ferroelectric orthorhombic zirconium oxide, +1% biaxial strain in the (001) plane by HSE06@PBE -> computed band gap 5.85 eV [experiment: unstrained ZrO2 (P21/c): band gap = 5.5 eV]
IrNiGeSi in Pmn2_1 by DFT-PBEsol -> density of states within about 0.2 eV of the Fermi level 0.188 states/eV per atom